Simulation summary

Compound	Symmetry	experiment	Functional	Bulk modulus B<sub>0</sub> [GPa]
monoclinic wolframite-type copper tungstate	-	CuWO4 (triclinic cuproscheelite, P-1): bulk modulus 139 GPa (high-pressure powder x-ray diffraction)	r²SCAN+U	151
sodium bismuth sulfide	C2/c	-	r²SCAN	26
Ir<sub>2</sub>Bi<sub>5</sub>O<sub>12</sub>	C2/m	-	r²SCAN	121
Ga<sub>3</sub>Co<sub>3</sub>O<sub>8</sub>	P4<sub>3</sub>32	-	r²SCAN	205
AlRhRuZr	F-43m	-	r²SCAN	205
ZrTeSe	P3m1	-	r²SCAN+D4	27
BeTiGeO5	Pnma	-	r²SCAN	154
Ta<sub>4</sub>CN<sub>3</sub>	P-6m2	-	r²SCAN	341